Relaxed structures from a DFT study of interstitial Ti in Sb2S3 (Pnma)

They can include metastable forms and reference structures, such as a clean host or a free molecule. Learned potentials proposed many of the starting structures, and made any amorphous part.

A periodic cell (S72Sb48Ti, charge -1, atomic moments summing to 0.8 μB), relaxed in r2SCAN+rVV10:
121
Lattice="0 11.4668 -11.2231 0 -11.4668 -11.2231 -11.522 0 -11.2231" pbc="T T T"
S -11.28 -0.552 -29.809
Sb -11.515 3.196 -29.658
Sb -9.597 -1.068 -27.901
S -11.52 1.501 -27
S -7.679 1.503 -26.997
S -7.661 -2.346 -26.167
Sb -9.601 2.598 -25.699
S -9.597 -5.265 -25.449
S -9.599 0.517 -24.256
S -5.725 0.518 -24.251
Sb -9.596 -3.184 -24.074
Sb -5.794 -3.156 -24.045
S -7.672 3.411 -23.495
S -11.482 7.179 -22.92
S -7.722 7.18 -22.919
S -7.647 -4.262 -22.728
Sb -11.496 -10.31 -22.507
Sb -7.676 1.152 -22.493
Sb -3.836 1.185 -22.481
Sb -9.594 4.479 -21.762
Sb -9.585 -6.89 -21.723
Sb -5.723 4.609 -21.63
S -9.593 -1.426 -21.388
S -5.757 -1.41 -21.428
S -1.855 -1.418 -21.45
S -9.596 2.216 -20.774
S -9.598 -9.164 -20.739
S -5.743 2.286 -20.737
S -1.912 2.307 -20.718
Sb -7.139 8.033 -20.61
Sb -3.733 -2.615 -20.38
Sb -7.642 -2.549 -20.197
S -11.51 -6.253 -19.964
S -7.679 -6.255 -19.956
S -11.476 5.11 -19.952
S -7.71 5.108 -19.958
S -3.816 -6.247 -19.93
S -3.851 5.226 -19.938
Ti -9.595 9.391 -19.736
S -3.715 -0.56 -18.694
S -7.636 -0.518 -18.646
S -7.919 10.919 -18.585
Sb -7.68 -8.279 -18.425
Sb -11.517 3.096 -18.351
Sb -7.667 3.099 -18.356
Sb -3.829 3.182 -18.447
S -5.696 -3.454 -17.877
S -9.594 -3.42 -17.867
S -5.819 7.987 -17.751
S -1.858 -3.487 -17.749
S -9.597 8.054 -17.666
S -9.6 -7.161 -17.178
S -5.745 -7.171 -17.185
S -1.892 -7.195 -17.174
S -9.59 4.281 -17.187
S -5.777 4.28 -17.176
S -1.927 4.302 -17.189
Sb -1.805 -1.13 -17.07
Sb -5.872 10.341 -17.056
Sb -5.688 -1.185 -16.929
Sb -9.604 -1.129 -16.939
Sb -3.837 -4.555 -16.123
Sb -11.498 -4.533 -16.127
Sb -7.713 -4.536 -16.117
Sb -3.838 6.919 -16.123
Sb -0.034 -4.596 -15.978
Sb -7.638 6.884 -15.984
S -3.831 -10.008 -15.81
S -11.494 1.485 -15.813
S -7.685 1.486 -15.813
S -3.841 1.457 -15.815
S -7.623 -2.249 -15.169
S -3.823 9.159 -15.06
S -3.853 -2.321 -15.049
S -0.01 -2.357 -14.942
Sb -9.591 2.645 -14.584
Sb -5.75 -8.917 -14.515
Sb -1.937 -8.912 -14.523
Sb -5.727 2.555 -14.529
Sb -1.927 2.551 -14.522
S -5.778 -5.212 -14.358
S -9.605 -5.116 -14.375
S -1.896 6.264 -14.361
S -1.959 -5.237 -14.273
S -5.711 6.237 -14.276
S -9.593 0.625 -13.075
S -1.903 -10.95 -13.043
Sb -5.664 -3.106 -13.033
S -5.772 0.522 -13.041
S -1.951 0.522 -13.029
Sb -2.002 8.363 -13.017
Sb -1.887 -3.162 -12.821
Sb -9.595 -2.944 -12.818
S -3.811 -8.025 -12.257
S -0.004 3.408 -12.271
S -0.004 -7.988 -12.246
S -3.857 3.444 -12.249
S -7.662 3.478 -12.242
S -3.875 -4.226 -11.571
S -3.797 7.242 -11.574
S -0.021 -4.256 -11.499
Sb -0.008 1.145 -11.275
Sb -7.711 1.155 -11.28
Sb -3.854 1.185 -11.257
S -9.596 -1.314 -10.652
Sb -1.865 -6.912 -10.525
Sb -5.795 4.557 -10.512
Sb -1.939 4.605 -10.401
S -5.812 -1.42 -10.223
S -1.908 -1.403 -10.199
S -5.756 2.308 -9.489
S -1.924 2.285 -9.507
Sb -0.53 8.033 -9.387
Sb -3.928 -2.595 -9.14
Sb -0.017 -2.551 -8.985
S -3.959 -0.559 -7.462
S -0.023 -0.521 -7.418
Sb -3.842 3.17 -7.217
S -1.979 -3.446 -6.652
Sb -1.981 -1.18 -5.691
S -0.045 -2.24 -3.958

A periodic cell (S72Sb48Ti, charge +1, atomic moments summing to 0.7 μB), relaxed in r2SCAN+rVV10:
121
Lattice="0 11.4668 -11.2231 0 -11.4668 -11.2231 -11.522 0 -11.2231" pbc="T T T"
S -11.515 -0.547 -29.95
Sb -9.538 -1.168 -28.089
Sb -11.51 -4.566 -27.35
S -7.717 1.447 -27.083
S -7.662 -2.161 -26.429
Sb -9.632 2.528 -25.754
S -9.588 -5.145 -25.633
Sb -4.578 -1.668 -24.353
S -5.867 0.673 -24.26
S -9.618 0.501 -24.249
Sb -9.623 -3.138 -24.009
S -11.497 -8.004 -23.5
S -7.723 3.416 -23.444
Ti -5.694 -3.871 -23.305
S -7.666 7.126 -22.871
S -7.906 -4.435 -22.759
S -11.365 7.077 -22.803
Sb -11.494 -10.295 -22.558
Sb -3.815 1.239 -22.457
Sb -7.785 1.162 -22.43
Sb -9.619 -6.929 -21.716
S -5.748 -1.977 -21.652
Sb -9.618 4.538 -21.722
Sb -5.793 4.558 -21.739
S -1.879 -1.567 -21.501
S -9.624 -1.506 -21.495
S -9.609 10.007 -21.54
S -1.943 2.3 -20.782
S -9.606 -9.188 -20.702
S -9.621 2.265 -20.718
S -5.755 2.293 -20.743
Sb -11.442 8.893 -20.218
Sb -7.667 8.885 -20.191
Sb -7.806 -2.66 -20.108
S -7.658 -6.282 -19.952
Sb -3.781 -2.719 -20.036
S -7.68 5.214 -19.978
S -3.85 5.227 -19.997
S -3.849 -6.335 -19.93
S -11.517 5.192 -19.936
S -11.483 -0.495 -18.802
S -7.63 -0.542 -18.805
S -3.836 -0.547 -18.818
S -7.753 10.98 -18.783
Sb -7.741 -8.334 -18.481
Sb -3.856 3.221 -18.46
Sb -0.026 3.197 -18.465
Sb -11.502 3.175 -18.432
Sb -7.664 3.208 -18.437
S -5.81 8.103 -18.064
S -1.906 -3.452 -17.952
S -9.617 -3.419 -17.991
S -5.737 -3.449 -18.026
S -9.562 8.02 -17.863
S -5.766 -7.266 -17.175
S -9.629 -7.194 -17.211
S -1.923 -7.223 -17.184
S -9.574 4.291 -17.164
S -5.753 4.313 -17.174
S -1.939 4.287 -17.173
Sb -5.798 10.378 -17.126
Sb -5.73 -1.18 -17.031
Sb -1.855 -1.17 -16.992
Sb -9.58 -1.176 -16.934
Sb -7.743 -4.588 -16.143
Sb -3.846 -4.569 -16.144
Sb -7.704 7.026 -16.118
Sb -3.888 6.799 -15.94
S -3.844 -10.041 -15.786
S -7.663 1.426 -15.845
S -3.853 1.415 -15.835
S -0.019 1.428 -15.816
S -11.498 1.464 -15.823
S -3.838 9.256 -15.451
S -7.681 -2.274 -15.276
S -11.516 -2.197 -15.276
S -3.864 -2.291 -15.223
S -0.019 -2.259 -15.218
Sb -5.786 -8.804 -14.767
Sb -5.754 2.523 -14.569
Sb -1.94 2.532 -14.579
Sb -9.573 2.563 -14.596
Sb -1.898 -8.883 -14.545
S -9.637 -5.177 -14.457
S -5.8 -5.2 -14.434
S -1.933 -5.196 -14.413
S -1.942 6.323 -14.393
S -5.716 6.447 -14.207
S -9.582 0.535 -13.059
S -1.875 -10.901 -13.039
S -5.775 0.509 -13.035
S -1.946 0.503 -13.041
Sb -5.767 -3.182 -12.873
Sb -1.957 -3.159 -12.869
Sb -9.567 -3.189 -12.823
Sb -1.891 8.312 -12.53
S -3.839 -7.999 -12.28
S -0.01 3.4 -12.254
S -7.669 3.446 -12.219
S -3.848 3.413 -12.215
S -3.866 -4.315 -11.656
S -0.048 -4.296 -11.657
S -3.55 6.896 -11.387
Sb -3.858 1.131 -11.274
Sb -0.054 1.123 -11.293
Sb -7.691 1.153 -11.284
Sb -1.943 -6.886 -10.533
Sb -5.773 4.505 -10.464
Sb -1.921 4.467 -10.448
S -5.792 -1.504 -10.288
S -1.948 -1.499 -10.307
S -5.767 2.246 -9.491
S -1.923 2.194 -9.456
Sb -3.876 -2.58 -8.97
Sb -0.063 -2.589 -9.009
S -0.041 -6.252 -8.749
S -3.84 -0.472 -7.595
Sb -3.817 3.101 -7.224
S -1.941 -3.366 -6.755
Sb -1.818 -1.059 -5.876
Sb -0.098 -4.495 -4.964

A periodic cell (S72Sb48Ti, charge +3, atomic moments summing to 0.8 μB), relaxed in r2SCAN+rVV10:
121
Lattice="0 11.4668 -11.2231 0 -11.4668 -11.2231 -11.522 0 -11.2231" pbc="T T T"
Sb -11.472 3.19 -29.68
Sb -9.67 -1.129 -28.122
S -11.452 1.463 -27.106
S -7.658 1.466 -27.004
S -11.504 -2.274 -26.323
S -7.72 -2.288 -26.301
Sb -9.588 2.562 -25.77
S -9.606 -5.198 -25.5
S -9.601 6.264 -25.499
S -9.571 0.507 -24.272
S -5.743 0.514 -24.234
Sb -5.773 -3.215 -23.954
Sb -9.62 -3.195 -23.939
S -7.69 3.427 -23.463
S -11.515 -8.042 -23.447
S -7.691 -4.328 -22.711
S -7.634 7.236 -22.719
Sb -11.437 1.136 -22.525
Sb -7.657 1.146 -22.498
Sb -3.848 1.178 -22.461
Sb -9.546 -6.951 -21.759
Sb -9.667 4.515 -21.769
Sb -5.793 4.574 -21.708
S -5.761 -1.466 -21.414
S -1.944 -1.466 -21.417
S -9.606 -1.453 -21.341
S -9.608 9.993 -21.34
S -9.531 -9.24 -20.773
S -9.674 2.223 -20.795
S -5.786 2.306 -20.711
S -1.913 2.306 -20.699
Sb -7.671 -2.573 -20.129
Sb -3.847 -2.565 -20.142
S -11.449 -6.266 -19.986
S -7.595 -6.342 -19.982
Sb -11.494 -2.464 -19.969
S -7.768 5.196 -19.998
S -3.848 5.244 -19.966
S -3.832 -6.326 -19.891
Sb -7.736 8.983 -19.93
S -7.645 -0.524 -18.622
S -3.848 -0.527 -18.628
S -0.044 -0.519 -18.634
Sb -7.742 3.192 -18.456
Sb -3.847 3.187 -18.51
S -7.665 11.03 -18.536
Sb -7.648 -8.315 -18.365
S -9.548 8.095 -17.962
S -9.638 -3.399 -17.901
S -5.758 -3.442 -17.819
S -1.93 -3.438 -17.827
S -5.781 8.039 -17.761
S -9.55 -7.158 -17.185
S -9.656 4.314 -17.181
S -5.819 4.288 -17.22
S -1.882 4.286 -17.222
S -5.769 -7.146 -17.101
S -1.899 -7.145 -17.098
Sb -5.735 -1.155 -16.868
Sb -1.935 -1.155 -16.871
Sb -9.524 -1.143 -16.876
Sb -5.877 10.241 -16.639
Sb -3.858 -4.518 -16.169
Sb -7.648 6.885 -16.051
Sb -7.692 -4.57 -15.998
Sb -0.007 -4.572 -15.99
S -3.854 1.543 -15.953
Sb -3.826 6.9 -16.044
S -7.758 1.458 -15.877
S -3.835 -9.981 -15.765
S -11.488 -2.297 -15.062
S -7.685 -2.288 -15.065
S -3.837 -2.299 -15.09
S -3.846 9.156 -15.027
Sb -5.804 2.638 -14.739
Sb -1.889 2.64 -14.746
Sb -5.755 -8.896 -14.481
Sb -1.926 -8.894 -14.475
Sb -9.617 2.554 -14.532
S -5.76 -5.205 -14.315
S -1.906 -5.204 -14.318
S -5.788 6.239 -14.319
S -1.907 6.233 -14.317
S -5.818 0.453 -13.321
S -1.881 0.459 -13.33
S -1.939 -10.95 -13.002
S -9.634 0.505 -13.026
Sb -5.782 -3.163 -12.869
Sb -1.901 -3.166 -12.861
Sb -9.585 -3.195 -12.715
Sb -1.919 8.247 -12.734
S -3.839 3.442 -12.509
S -0.058 3.385 -12.273
S -3.842 -8.021 -12.227
S -7.629 3.384 -12.242
Sb -3.849 1.093 -12.01
S -3.827 -4.232 -11.53
S -0.042 -4.227 -11.484
S -3.85 7.115 -11.526
S -0.002 7.136 -11.494
Sb -0.032 -10.323 -11.26
Sb -7.765 1.132 -11.273
Sb -1.892 -6.894 -10.476
Sb -5.705 4.454 -10.412
Sb -1.972 4.458 -10.419
S -5.563 -1.267 -10.095
S -2.067 -1.281 -10.09
S -5.713 2.122 -9.485
S -1.959 2.119 -9.502
Ti -3.826 0.5 -9.263
Sb -3.837 -2.699 -9.063
Sb -0.024 8.889 -8.909
S -0.081 5.123 -8.763
S -0.001 -0.452 -7.293
S -3.831 -0.627 -7.244
Sb -0.026 3.15 -7.137
Sb -3.836 3.183 -7.015
S -1.898 -3.432 -6.525
Sb -1.799 -1.225 -5.407
Sb -0.021 -4.583 -4.831
S -0.021 1.462 -4.547

A periodic cell (S36Sb24Ti, charge +4), relaxed in r2SCAN+rVV10 with forces of up to 0.12 eV/Å left:
61
Lattice="0 0 -11.2231 0 -11.4668 0 -11.522 0 0" pbc="T T T"
Sb -7.702 -10.163 -10.967
Sb -9.625 -6.89 -10.514
Sb -5.785 -6.881 -10.525
Sb -1.938 -6.83 -10.413
S -9.607 -1.474 -10.197
S -5.758 -1.476 -10.204
S -1.913 -1.4 -10.089
S -1.941 -9.312 -9.653
S -9.609 -9.179 -9.479
S -5.773 -9.176 -9.488
Sb -7.676 -2.575 -8.952
Sb -11.499 -2.574 -8.912
Sb -3.842 -2.556 -8.907
S -7.698 -6.195 -8.787
S -3.8 -6.323 -8.742
S -0.065 -6.333 -8.744
S -7.666 -0.511 -7.452
Sb -7.68 -8.2 -7.329
S -11.468 -0.528 -7.341
S -3.872 -0.513 -7.345
Sb -3.82 -8.285 -7.048
Sb -0.012 -8.304 -7.045
S -1.896 -3.442 -6.569
S -9.509 -3.486 -6.55
S -5.807 -3.489 -6.541
S -9.6 -7.141 -5.962
S -5.758 -7.121 -5.968
S -1.906 -7.112 -5.873
Sb -9.628 -1.177 -5.792
Sb -5.692 -1.176 -5.779
Sb -1.899 -1.255 -5.444
Sb -7.623 -4.707 -4.832
Sb -11.489 -4.56 -4.832
Sb -3.782 -4.556 -4.832
S -7.711 -9.842 -4.703
S -3.856 -9.914 -4.56
S -0.04 -9.924 -4.554
S -11.486 -2.274 -3.859
S -3.837 -2.276 -3.85
S -7.652 -2.47 -3.574
Sb -1.949 -8.812 -3.284
Ti -7.684 -0.2 -3.338
Sb -9.717 -8.816 -3.23
Sb -5.698 -8.8 -3.238
S -9.6 -5.277 -3.068
S -5.699 -5.273 -3.074
S -1.888 -5.199 -3.081
S -9.448 -11.061 -1.987
S -5.929 -11.062 -1.998
S -1.944 -10.945 -1.81
Sb -1.89 -3.21 -1.556
Sb -9.613 -3.296 -1.474
Sb -5.686 -3.286 -1.464
S -11.448 -8.104 -1.121
S -3.957 -8.107 -1.127
S -7.691 -8.027 -0.986
S -7.641 -4.359 -0.248
S -3.732 -4.35 -0.215
S -0.034 -4.348 -0.216
Sb -3.743 -10.302 -0.002
Sb -0.159 -10.308 -0.022

A periodic cell (S72Sb48Ti, charge +4), relaxed in r2SCAN+rVV10:
121
Lattice="0 11.4668 -11.2231 0 -11.4668 -11.2231 -11.522 0 -11.2231" pbc="T T T"
S -11.507 -0.526 -29.825
Sb -11.503 3.195 -29.578
Sb -9.576 -1.186 -28.124
Sb -11.515 -4.579 -27.354
S -7.686 1.441 -27.064
S -11.464 1.459 -27.043
S -7.685 -2.341 -26.328
Sb -9.575 2.566 -25.789
S -9.629 -5.25 -25.583
S -9.623 6.206 -25.541
S -9.541 0.531 -24.257
S -5.828 0.534 -24.255
Sb -9.597 -3.228 -24.063
Sb -5.771 -3.225 -24.06
S -11.464 -8.142 -23.628
S -11.481 3.433 -23.452
S -7.687 3.471 -23.399
S -7.682 -4.324 -22.793
S -7.685 7.13 -22.731
Sb -11.403 1.126 -22.555
Sb -3.968 1.12 -22.55
Sb -7.692 1.185 -22.411
Sb -9.61 4.56 -21.755
Sb -5.764 4.561 -21.753
Sb -9.595 -6.881 -21.702
S -9.603 -1.463 -21.478
S -5.761 -1.457 -21.469
S -1.919 -1.417 -21.386
S -9.604 9.985 -21.424
S -1.851 2.211 -20.807
S -9.595 -9.199 -20.749
S -9.6 2.318 -20.688
S -5.776 2.318 -20.685
Sb -11.513 -2.56 -20.227
Sb -7.679 -2.552 -20.201
Sb -3.842 -2.558 -20.223
Sb -7.679 8.885 -20.181
Sb -11.509 8.92 -20.106
S -11.503 -6.29 -19.964
S -7.686 -6.276 -19.993
S -3.872 -6.295 -19.962
S -3.735 5.148 -19.96
S -7.693 5.296 -19.986
S -7.687 -0.496 -18.724
S -7.681 10.928 -18.655
S -11.487 -0.501 -18.648
S -3.881 -0.502 -18.642
Sb -7.686 3.256 -18.623
Sb -7.684 -8.317 -18.403
Sb -3.811 3.15 -18.332
S -1.936 -3.44 -17.851
S -9.6 8.001 -17.859
S -5.763 8.005 -17.857
S -9.535 -3.462 -17.827
S -5.832 -3.467 -17.829
S -9.562 -7.145 -17.168
S -5.809 -7.149 -17.165
S -9.669 4.299 -17.223
S -5.707 4.295 -17.229
S -1.978 -7.147 -17.128
Sb -9.67 -1.154 -17.065
S -1.872 4.316 -17.131
Sb -5.674 -1.171 -17.041
Sb -5.782 10.292 -16.911
Sb -1.86 -1.219 -16.785
Sb -7.688 -4.69 -16.057
Sb -3.826 -4.555 -16.085
Sb -7.676 6.88 -16.107
Sb -3.841 6.893 -16.135
S -7.69 1.647 -15.965
S -3.907 -10.004 -15.819
S -3.754 1.537 -15.78
S -11.504 -2.275 -15.119
S -3.865 -2.275 -15.132
S -0.011 -2.302 -15.125
S -3.827 9.168 -15.124
S -7.682 -2.453 -14.832
Sb -5.802 -8.899 -14.565
Ti -7.691 -0.17 -14.643
Sb -2.027 -8.855 -14.528
Sb -1.825 2.61 -14.53
S -1.923 -5.219 -14.352
Sb -9.761 2.617 -14.431
Sb -5.612 2.617 -14.43
S -5.73 6.224 -14.361
S -1.921 6.249 -14.351
S -5.746 -5.264 -14.322
S -9.458 0.359 -13.283
S -5.918 0.355 -13.288
S -2.042 -10.949 -13.044
S -1.809 0.518 -13.045
Sb -1.929 -3.224 -12.82
Sb -1.92 8.247 -12.827
Sb -9.657 -3.268 -12.724
Sb -5.721 -3.276 -12.728
S -3.911 3.322 -12.415
S -7.689 3.415 -12.253
S -3.896 -8.036 -12.223
S -3.777 -4.369 -11.502
S -0.007 -4.285 -11.532
S -0.068 7.104 -11.503
S -3.841 7.185 -11.532
Sb -0.259 -10.315 -11.241
Sb -3.597 1.152 -11.247
Sb -7.685 1.299 -10.995
Sb -5.782 4.583 -10.479
Sb -1.956 -6.889 -10.442
Sb -1.896 4.585 -10.442
S -5.759 -1.483 -10.204
S -1.919 -1.418 -10.166
S -2.006 2.213 -9.594
S -5.778 2.265 -9.523
Sb -3.846 -2.546 -8.891
S -0.12 5.149 -8.735
S -3.856 -0.527 -7.383
Sb -3.867 3.194 -7.124
Sb -0.039 3.154 -7.103
S -1.905 -3.438 -6.629
Sb -1.973 -1.222 -5.554
Sb -0.019 -4.549 -4.854
S -0.098 1.539 -4.556

A periodic cell (S36Sb24Ti, charge +4), relaxed in r2SCAN+rVV10 with forces of up to 0.14 eV/Å left:
61
Lattice="0 0 -11.2231 0 -11.4668 0 -11.522 0 0" pbc="T T T"
Sb -7.704 -10.198 -11.19
Sb -1.927 -7.374 -10.812
Sb -5.803 -6.852 -10.493
Sb -9.556 -6.839 -10.503
S -9.622 -1.444 -10.133
S -5.754 -1.445 -10.134
Ti -1.956 -4.706 -9.956
S -1.926 -2.163 -9.951
S -1.928 -9.346 -9.46
S -9.671 -9.094 -9.499
S -5.723 -9.114 -9.491
Sb -7.691 -2.544 -8.963
S -7.689 -6.188 -8.769
S -3.756 -6.076 -8.752
S -0.115 -6.033 -8.747
Sb -11.262 -2.609 -8.599
Sb -4.091 -2.606 -8.615
S -7.685 -0.508 -7.367
Sb -7.684 -8.241 -7.253
S -11.501 -0.519 -7.288
S -3.854 -0.522 -7.298
Sb -3.796 -8.15 -7.211
Sb -0.043 -8.115 -7.222
S -1.906 -3.467 -6.564
S -5.861 -3.443 -6.469
S -9.502 -3.43 -6.443
S -9.588 -7.097 -5.973
S -5.764 -7.122 -5.974
S -1.925 -7.132 -5.839
Sb -5.761 -1.111 -5.655
Sb -9.589 -1.098 -5.647
Sb -1.922 -1.238 -5.463
Sb -11.485 -4.61 -4.864
Sb -3.838 -4.628 -4.867
S -3.902 -10.041 -4.664
S 0 -10.031 -4.662
Sb -7.654 -4.675 -4.695
S -7.708 -9.994 -4.627
S -3.825 -2.346 -3.837
S -0.016 -2.348 -3.801
S -7.672 -2.416 -3.5
Sb -1.949 -9.019 -3.377
Sb -9.625 -8.912 -3.407
Sb -5.784 -8.926 -3.393
S -1.922 -5.269 -3.162
S -9.635 -5.277 -3.008
S -5.694 -5.279 -3.019
S -1.938 -11.057 -1.818
S -9.57 -10.907 -1.795
S -5.819 -10.916 -1.782
Sb -1.904 -3.206 -1.79
Sb -9.51 -3.172 -1.677
Sb -5.818 -3.161 -1.684
S -0.024 -8.108 -1.063
S -3.844 -8.108 -1.046
S -7.693 -7.922 -0.973
S -3.642 -4.507 -0.328
S -0.208 -4.481 -0.326
S -7.652 -4.203 -0.309
Sb -11.485 -10.431 -0.096
Sb -3.915 -10.433 -0.08

A periodic cell (S36Sb24Ti, charge +4), relaxed in r2SCAN+rVV10 with forces of up to 0.10 eV/Å left:
61
Lattice="0 0 -11.2231 0 -11.4668 0 -11.522 0 0" pbc="T T T"
Sb -7.68 -10.252 -11.22
Sb -11.506 -10.212 -11.214
Sb -3.846 -10.22 -11.211
Sb -9.568 -6.828 -10.421
Sb -5.768 -6.834 -10.421
S -9.619 -1.396 -10.188
S -5.814 -1.388 -10.192
S -1.948 -1.393 -10.157
S -9.628 -9.131 -9.527
S -5.719 -9.131 -9.518
S -1.899 -9.023 -9.471
Sb -7.704 -2.588 -9.083
Sb -3.859 -2.538 -8.946
Sb -0.034 -2.545 -8.935
S -7.674 -6.238 -8.711
Ti -1.907 -6.98 -8.557
S -11.374 -6.048 -8.623
S -3.954 -6.045 -8.64
S -7.7 -0.667 -7.3
S -11.502 -0.553 -7.323
S -3.898 -0.552 -7.328
Sb -7.659 -8.315 -7.23
Sb -11.314 -8.727 -6.832
Sb -3.997 -8.749 -6.825
S -1.938 -3.469 -6.667
S -9.647 -3.57 -6.509
S -5.735 -3.565 -6.523
S -1.882 -7.322 -6.162
S -9.537 -7.24 -5.9
S -5.761 -7.24 -5.926
Sb -9.6 -1.25 -5.599
Sb -5.805 -1.246 -5.604
Sb -1.939 -1.235 -5.647
Sb -11.412 -4.565 -4.905
Sb -3.964 -4.556 -4.928
Sb -7.686 -4.661 -4.738
S -11.482 -10.033 -4.552
S -3.912 -10.035 -4.553
S -7.68 -10.091 -4.513
S -7.691 -2.379 -3.784
S -3.81 -2.385 -3.797
S -0.056 -2.378 -3.801
Sb -9.502 -8.885 -3.27
Sb -5.864 -8.872 -3.273
Sb -1.914 -8.946 -3.201
S -5.751 -5.262 -3.064
S -9.618 -5.249 -3.059
S -1.907 -5.366 -2.786
S -1.92 -10.947 -1.797
S -9.637 -10.896 -1.736
S -5.702 -10.882 -1.734
Sb -9.59 -3.175 -1.61
Sb -5.758 -3.185 -1.633
Sb -1.912 -3.088 -1.605
S -3.832 -7.972 -1.159
S -0.008 -7.983 -1.195
S -7.678 -7.969 -1.018
Sb -1.915 -6.381 -0.449
S -7.675 -4.263 -0.299
S -3.812 -4.216 -0.239
S -0.002 -4.203 -0.228

A periodic cell (S72Sb48Ti), relaxed in r2SCAN+rVV10 with forces of up to 0.11 eV/Å left:
121
Lattice="0 11.4668 -11.2231 0 -11.4668 -11.2231 -11.522 0 -11.2231" pbc="T T T"
S -11.323 -0.582 -29.807
Sb -11.502 3.177 -29.622
Sb -9.591 -1.108 -27.848
S -11.514 1.471 -26.988
S -7.678 1.473 -26.991
S -7.658 -2.326 -26.229
Sb -9.596 2.575 -25.709
S -9.589 6.321 -25.568
S -9.603 -5.231 -25.491
S -9.597 0.518 -24.23
S -5.728 0.522 -24.229
Sb -9.598 -3.201 -24.019
Sb -5.78 -3.177 -24.014
S -7.665 3.41 -23.468
S -11.49 7.195 -22.907
S -7.663 -4.287 -22.729
Sb -11.491 -10.311 -22.485
Sb -7.671 1.149 -22.472
Sb -3.823 1.174 -22.473
Sb -9.594 -6.913 -21.707
Sb -9.594 4.485 -21.741
Sb -5.732 4.576 -21.646
S -9.599 -1.445 -21.396
S -5.76 -1.433 -21.413
S -1.866 -1.426 -21.417
S -9.597 2.223 -20.756
S -9.594 -9.187 -20.734
S -5.749 2.284 -20.708
S -1.905 2.296 -20.704
Sb -7.179 8.061 -20.582
Sb -3.763 -2.579 -20.292
Sb -7.657 -2.554 -20.161
S -11.505 -6.273 -19.938
S -7.685 -6.272 -19.942
S -3.828 -6.252 -19.92
S -11.474 5.119 -19.944
S -7.718 5.12 -19.948
S -3.845 5.213 -19.933
Ti -9.595 9.631 -19.713
S -3.761 -0.56 -18.649
S -7.667 -0.514 -18.644
S -7.867 10.881 -18.577
Sb -7.677 -8.289 -18.407
Sb -11.515 3.111 -18.352
Sb -3.82 3.175 -18.434
Sb -7.671 3.112 -18.349
S -9.595 -3.425 -17.854
S -5.73 -3.441 -17.864
S -1.884 -3.491 -17.77
S -5.79 7.97 -17.765
S -9.597 8.075 -17.704
S -5.753 -7.183 -17.168
S -1.901 -7.197 -17.164
S -9.594 4.283 -17.163
S -5.766 4.274 -17.164
S -1.908 4.289 -17.166
S -9.589 -7.17 -17.144
Sb -5.704 -1.156 -16.938
Sb -1.86 -1.192 -16.92
Sb -9.61 -1.14 -16.914
Sb -5.801 10.274 -16.923
Sb -3.812 -4.566 -16.113
Sb -7.675 -4.538 -16.119
Sb -3.855 6.903 -16.104
Sb -0.015 -4.591 -16.025
Sb -7.647 6.881 -16.03
S -3.842 -10.022 -15.801
S -11.509 1.482 -15.798
S -7.683 1.483 -15.797
S -3.83 1.455 -15.808
S -7.644 -2.266 -15.129
S -3.826 -2.293 -15.106
S -3.848 9.176 -15.104
S -0.023 -2.327 -15.008
Sb -9.6 2.632 -14.551
Sb -5.753 -8.923 -14.512
Sb -1.939 -8.923 -14.516
Sb -5.737 2.547 -14.518
Sb -1.922 2.543 -14.513
S -5.757 -5.199 -14.346
S -1.945 -5.228 -14.299
S -5.726 6.244 -14.294
S -1.907 6.274 -14.343
S -9.597 0.604 -13.065
S -1.907 -10.949 -13.021
Sb -5.687 -3.129 -12.956
Sb -9.598 -3.002 -12.974
S -5.754 0.517 -13.028
S -1.944 0.518 -13.014
Sb -1.991 8.338 -12.934
Sb -1.897 -3.178 -12.806
S -3.824 -8.025 -12.223
S -0.003 -8.007 -12.241
S -3.844 3.443 -12.227
S -0.009 3.42 -12.245
S -7.665 3.467 -12.238
S -7.701 -4.269 -11.685
S -3.857 -4.254 -11.557
S -3.814 7.208 -11.552
S -0.016 -4.284 -11.506
Sb -7.708 1.162 -11.274
Sb -3.855 1.173 -11.254
Sb -0.007 1.157 -11.259
S -9.597 -1.253 -10.6
Sb -1.882 -6.915 -10.48
Sb -5.777 4.547 -10.475
Sb -1.938 4.574 -10.411
S -5.793 -1.423 -10.196
S -1.907 -1.428 -10.202
S -5.761 2.29 -9.476
S -1.923 2.279 -9.481
Sb -0.485 8.062 -9.351
Sb -3.899 -2.589 -9.101
Sb -0.008 -2.559 -8.961
S -3.907 -0.566 -7.428
S -0.015 -0.521 -7.42
Sb -3.839 3.169 -7.211
S -1.938 -3.452 -6.625
Sb -1.974 -1.158 -5.712
Sb -0.004 -4.535 -4.899
S -0.02 -2.265 -3.907
